Computed values

We ran GGA-PBEsol on IrRhCuGa [F-43m] and found that its incompressibility is 240 GPa.

We ran GGA-PBEsol on Mn3FeNi2Ge2 [Fmmm] and found that its ΔEf is -0.16 eV/atom.

We ran r2SCAN+rVV10 on ZrSn3Se8 [R-3m] (remark: doubtful: it includes the strain energy of another functional's geometry) and found that its ΔEf is -0.67 eV/atom.

We ran B3LYP on Be2ZnCdSe4 [Pm] (remark: doubtful: it includes the strain energy of another functional's geometry) and found that its energy relative to the composition-weighted average of BeZnSe2 and BeCdSe2 in their Pmn21 forms is 6.678 meV per atom.

We ran HSE on LaTa2Ru3 [P4/mmm] and found that its N(E) within ~0.2 eV of EF is 0.530 states/eV per atom.

We ran OFR2 on PdInSb [P4/nmm] and found that its mean atomic volume is 22.3 Å^3/atom.

When Ta3W2Ru [P3m1] is calculated with r²SCAN, the c-axis resistivity–mean free path product is 12.91 10⁻¹⁶ Ω m².

We ran MS2 on ordered Hf3Mo0.5W0.5Co2 [I4/mmm] (same cell size and shape as Al6MoWCo4) and found that its N(E) within ~0.4 eV of EF is 0.837 states/eV per atom.

When ScTlGeBr6 [P312] is calculated with GGA-PBEsol, the Debye temperature ΘD from the average sound velocity is 121.4 K.

When Ba2LaTaO6 [C2/m] is calculated with HSE06+BSE (remark: doubtful), the binding energy E_bind of the lowest momentum-direct exciton is 0.772 eV and the n at 589 nm including e–h interaction is 2.126.

We ran r2SCAN+SOC on ordered ThNI0.75Br0.25 [I4mm] and found that its calculated band gap is 3.04 eV.

We ran DFT-LDA on Re3Ga [Fm-3m] and found that its incompressibility is 331 GPa.

We ran r²SCAN on CsVOBrCl3 [P1] (ε_biax = +1% in the (100) plane) and found that its a-axis length is 5.371 Å, its b-axis length is 6.357 Å, its lattice parameter c is 7.108 Å, its volumetric mass density is 3.120 g/cm^3, its mean nearest-neighbor separation is 2.274 Å and its shortest Cl nearest-neighbour distance is 2.253 Å.

When SbSO [I4/mmm] is calculated with AM05, the N(E) within ~0.2 eV of EF is 0.107 states/eV per atom.

We ran PET-OMAD-S (machine-learned potential) on Ta2TiWSi4 [Pmm2] and found that its G_Hill is 55.67 GPa, its polycrystalline Young's modulus (Hill) is 151.6 GPa, its isotropic Poisson ratio (VRH) is 0.361, its longitudinal wave velocity of the polycrystalline aggregate is 5.132 km s⁻¹, its isotropic aggregate VS is 2.390 km s⁻¹ and its Debye temperature ΘD from the average sound velocity is 324.6 K.

When Y2VBiO8 [I-4m2] is calculated with r²SCAN, the calculated minimum direct band gap is 2.248 eV.

When Ca2MgH6 [P-3m1] is calculated with HSE, the ΔEf is -0.44 eV/atom.

We ran PET-OMAD-S (machine-learned potential) on RbNa2Sc3S6 [Cm] and found that its incompressibility is 51 GPa.

When Ti3Co2Cu [P4/mmm] (ε_biax = -1.5% in the (001) plane) is calculated with r²SCAN, the N(E) within ~0.2 eV of EF is 0.693 states/eV per atom, the DOS spin polarization near EF is 30.34 %, the maximum site-projected spin moment is 1.418 Bohr magnetons, the energy relative to the unstrained structure is 4.218 meV per atom and the average in-plane stress (σxx + σyy)/2 (tensile > 0) is -3.147 GPa.

When Mg2CdZnS4 [I-42m] is calculated with r²SCAN, the a-axis length is 5.670 Å, the lattice parameter c is 11.18 Å, the volumetric mass density is 3.276 g/cm^3 and the mean nearest-neighbor separation is 2.396 Å.

When ordered BeCd0.5Zn0.5Te2 [I-4] is calculated with GGA-PBEsol, the mean atomic volume is 26.0 Å^3/atom.

We ran r²SCAN on MoTi5N6 [P4/mmm] and found that its mean atomic volume is 9.6 Å^3/atom.

We ran PET-OMat-S (machine-learned potential) on CoIr3Sb4Te4 [R3] (ε_biax = -2.4% in the (0001) plane) and found that its mean atomic volume is 21.5 Å^3/atom.

We ran r2SCAN+D3(BJ)-ATM on silver orthothiophosphate [Pmn2_1] (ε_biax = +0.5% in the (001) plane) and found that its calculated minimum direct band gap is 1.613 eV. Experimentally, unstrained Ag3PS4 (Pmn21) has a band gap of 2.43 eV (powder, diffuse reflectance).